Simulation summary

Formula  Symmetry  Functional  Enthalpy of formation [eV per atom]  expt.
monoclinic ZnMoO4  -  r2SCAN+U+rVV10  -1.90  ZnMoO4 (P-1): formation enthalpy = -1139.7 kJ/mol, or -1.9687 eV/atom
B1 CdO  -  r2SCAN+rVV10  -1.31  formation enthalpy = -258.4 kJ/mol (298 K, Kubaschewski thermochemical tables)
tetragonal Fe5Ni4  I4/mmm  r2SCAN  -0.05  -
Ir3Si2  P-3m1  LDA  -0.65  -
tetragonal GeS2  P42/nmc  r2SCAN+rVV10  -0.37  GeS2 (P21/c): formation enthalpy = -125 kJ/mol, or -0.431 eV per atom (at 298 K, by fluorine bomb calorimetry)
monoclinic AcBi3S6  P21/m  r2SCAN  -0.97  -
cubic TiP  Fm-3m  r2SCAN  -1.22  TiP (P63/mmc): formation enthalpy = -282.8 kJ/mol (298 K)
NiGeO3  R-3  r2SCAN+U+rVV10  -1.67  -
tetragonal Hf3Ge2  P4/mbm  r2SCAN  -0.77  -
Nb5Si3  I4/mcm  r2SCAN  -0.69  formation enthalpy = -452.2 kJ/mol
tetragonal YNi2As2  P4/nmm  r2SCAN  -0.85  -
rhombohedral K3AuSe2  R-3c  r2SCAN+rVV10  -1.09  -